Computed values

In3Te4 (R-3m), spin-orbit: if heavy by Eliashberg theory (on r²SCAN's linear response, with PBEsol's spin-orbit correction) -> coherence length ξ of the defect-free superconductor from r2SCAN, with any correction for spin-orbit interaction 781 nm, r2SCAN λ⟨ω²⟩ with spin-orbit correction where applied 36 meV²
SrIn2As2 (P6_3/mmc) by HSE06+D3 -> formation energy -0.7 eV atom⁻¹
MgAg3 (P6_3/mmc) by r²SCAN -> mean atomic volume 17 Å^3/atom; vs experimental value: MgAg3 (Pm-3m): volume = 17.34 Å³/atom (diffraction)
titanium dioxide (Pbcn) by HSE -> formation energy -3.2 eV atom⁻¹; vs experimental value: TiO2 (phase not stated): formation enthalpy = -944.7 kJ/mol (298 K)
MgZr2N3 (C2/c) by GGA-PBEsol -> shear modulus of elasticity 159 GPa, elastic modulus (E) 387 GPa
rhombohedral aluminum carbide (R-3m) by DD-RSH-CAM -> calculated E_gap 2.3 eV; vs experimental value: band gap = 3.0 eV (approximate value)
Ca2Ni3O8 (C2/m) by r²SCAN+U+rVV10 -> mean atomic volume 11 Å^3/atom
Fe5OsBe4Si6 (P4/mmm), (100) surface, no spin by GGA-PBEsol -> surface energy 2.1 J/m²
Ca3La6BiP2S6 (R-3) by r²SCAN -> crystallographic density D_x 4.92 g cm⁻³, decomposition energy (negative if stable) 70 meV atom⁻¹, crystal binding energy relative to isolated atoms 5.28 eV atom⁻¹, N(E_F) 0.29 per eV per atom
K2TiZnSi2 (P-4m2), (001) surface by r²SCAN -> surface energy 0.1 J/m²
Cu2MgO4 (Fd-3m) by r²SCAN -> formation energy -1.3 eV atom⁻¹
HgSe7 (P3_121) by r²SCAN+rVV10 -> bulk modulus B 22 GPa